First-principles data

[LDA] ordered Sn0.5Ge0.5O in #99: calculated energy gap = 0.40 eV
[rVV10] ordered SnSe0.25S0.75 in #8: volume = 26.4 Å^3/atom
[PBEsol] beta1-AlCu3 in #225, under uniaxial strain of -1.5% in the [111] direction: lowest ω_opt(Γ) (< 0 if imaginary) = 161.2 cm⁻¹
[r²SCAN] ordered In0.25Al0.75N in #38 (remark: without LO-TO splitting): top zone-centre optical mode = 752 cm⁻¹
[optB88-vdW] NbZn6Sn in P4/mmm: formation energy = 0.03 eV/atom
[r²SCAN] SnGeC6 in P3m1: mass density = 5.574 g cm⁻³, mean distance to the closest neighbouring atom = 1.690 Å, a-axis lattice constant = 2.992 Å, c-axis length = 10.12 Å, average of the 4 shortest interatomic distances from the C site = 1.821 Å
[HSE06] Mo4TaW in #65: N(E) within ~0.2 eV of EF = 0.366 states/eV per atom
[PET-OMAD-S (machine-learned potential)] AgMo4RuW2 in #47: incompressibility = 260 GPa
[LDA] Al4CuTi in #139 (remark: without LO-TO splitting): top zone-centre optical mode = 419 cm⁻¹
[vdW-DF2] Pb5Si3 in Pm: N(E) within ~0.2 eV of EF = 0.234 states/eV per atom
[PBEsol] CsRbK2Au2Bi2 in Pm (remark: doubtful): direction-averaged optical dielectric constant = 8.888, mean long-wavelength refractive index = 2.981
[PBEsol] Cu2InO4 in I41/a (remark: doubtful): volume = 10.3 Å^3/atom
[MACE-MPA-0 (machine-learned potential)] Ti2TaMo3 in P3m1: incompressibility = 197 GPa
[mBJ] BMg3N3 in #123: electron effective mass = 0.37 m_e
[HSE06] HfScZn2 in #225, fixed HfTiZn2 cell: N(E) within ~0.2 eV of EF = 0.527 states/eV per atom, ⟨vF⟩ = 3.850 10⁵ m/s
[HSE06] ordered ScTe0.5S0.5 in #194: N(E) within ~0.2 eV of EF = 0.227 states/eV per atom, Voigt–Reuss–Hill shear modulus = 52.21 GPa, modulus of elasticity (Hill average) = 131.0 GPa, stiffness matrix element C11 = 137.4 GPa, stiffness matrix element C12 = 60.72 GPa, stiffness matrix element C13 = 60.66 GPa
[PET-OMat-S (machine-learned potential)] Cr2Tl in #139: lowest ω_opt(Γ) (< 0 if imaginary) = 95.36 cm⁻¹
[optB86b-vdW] InMg5Si in #123: volume = 22.1 Å^3/atom
[SevenNet-l3i5 (machine-learned potential)] MgCdPtO4 in Imma: formation energy = -1.33 eV/atom
[PET-OMat-S (machine-learned potential)] BiSb3Sc4Te4 in #107 (remark: without LO-TO splitting): top zone-centre optical mode = 218 cm⁻¹
[PET-OMAD-S (machine-learned potential)] CdCu2Se2SnTe2 in #42: incompressibility = 54 GPa
[BLYP+U] CaFeOTe in #11, fixed CaFeOSe cell: total magnetic moment per atom = 0.00 μB per atom
[LDA] rutile O2Pb (remark: without LO-TO splitting): top zone-centre optical mode = 639 cm⁻¹ [expt.: highest zone-centre phonon 653 cm⁻¹ (Raman)]
[RS-DDH] 2H-MoTe2 in P63/mmc: calculated energy gap = 1.05 eV [expt.: band gap 0.88 eV (2H, 300 K, infrared measurement at ambient conditions)]
[HISS] Zn4S3Se in Pmm2: calculated Eg (direct) = 3.461 eV
[PET-OMat-S (machine-learned potential)] MoN2Ta3 in #156 (remark: without LO-TO splitting): top zone-centre optical mode = 549 cm⁻¹
[r²SCAN] Hf3W2 in R-3m: volume = 19.4 Å^3/atom
[LDA] ordered Sc0.5Ga0.5N in #166: formation energy = -1.32 eV/atom
[r2SCAN+SOC] AgCLu2 in #166: N(E) within ~0.2 eV of EF = 0.775 states/eV per atom, ⟨vF⟩ = 3.549 10⁵ m/s
[PET-OMat-S (machine-learned potential)] MgO4Ti2 spinel in #227, (110) in-plane biaxial strain of +1%: lowest ω_opt(Γ) (< 0 if imaginary) = 146.3 cm⁻¹
[HSE06] Mg2ZnCdO4 in I-4: volume = 12.8 Å^3/atom
[HSE06] BiMnRu2 in #71: total magnetic moment per atom = 1.08 μB per atom